{"formula": "Pb₂ZrRuO₆", "sg": "Fm-3m, No. 225", "xc": "WC", "magnetization M [μB/atom]": 0.20}
{"formula": "In₄GaAlP₆", "sg": "Pm, No. 6", "xc": "DFT-PBE", "shortest P–neighbor distance in the first coordination shell [Å]": 2.397, "longest P–X distance (X = first-shell neighbor) [Å]": 2.586}
{"formula": "MgCdGe₂O₆", "sg": "R3, No. 146", "xc": "DFT (LDA)", "average volume per atom [Å³ per atom]": 10.3}
{"formula": "marcasite iron disulphide", "xc": "DFT-PBE", "average volume per atom [Å³ per atom]": 13.7, "lab value": "volume 13.61 Å³/atom (diffraction)"}
{"formula": "MgTi₁₁Si₈", "sg": "P4/m, No. 83", "xc": "PET-MAD-S 1.6 (machine-learned potential)", "elastic tensor component C44 [GPa]": 114.7}
{"formula": "P-gold monobromide", "case": "-1% uniaxial strain parallel to [100]", "xc": "PBE+D3(BJ)", "c lattice constant [Å]": 12.38, "calculated density [g/cm³]": 8.438, "average nearest-neighbor distance ⟨dNN⟩ [Å]": 2.486, "shortest Br–neighbor distance in the first coordination shell [Å]": 2.486, "longest Br–X distance (X = first-shell neighbor) [Å]": 2.486, "mean transverse normal strain [%]": 0.423, "lab value": "unstrained AuBr (P42/ncm): a = 4.296, c = 12.146 Å (diffraction); unstrained AuBr (phase not stated): density 7.9 g/cm³"}
{"formula": "Cs₂LiScCl₆", "sg": "R-3m, No. 166", "case": "under biaxial strain of +3.6% in the (10-10) plane", "xc": "DFT-PBEsol", "average volume per atom [Å³ per atom]": 28.0, "lab value": "unstrained Cs2LiScCl6 (R-3m): volume 27.66 Å³/atom (diffraction)"}
{"formula": "ordered Na₀.₅Li₂.₅P", "sg": "P3m1, No. 156", "case": "(0001)-plane biaxial strain: +2%, cell clamped out of plane", "xc": "DFT-PBEsol", "static dielectric constant κ": 13.1}